Computed values

Sr2TiNbO6 in P4/mmm, -0.8% biaxial strain in the (110) plane by MACE-MPA-0 (machine-learned potential) => energy relative to the unstrained structure 1.618 meV per atom, mean biaxial stress (tension positive) -2.527 GPa
MgNb2O6 in P-421m by GGA-PBE => V/N 11.8 A^3/atom; vs measured: MgNb2O6 (Pbcn): volume 11.31 Å³/atom (diffraction)